DFT results

Cu2MgSiTe4 (I-42m) by HSE06 => calculated band-gap energy 1.56 eV
CdIn2S4 (Fd-3m) by HSE06 => calculated band-gap energy 2.21 eV; vs expt.: band gap 2.3 eV (thiospinel, powder, UV-vis/NIR diffuse reflectance)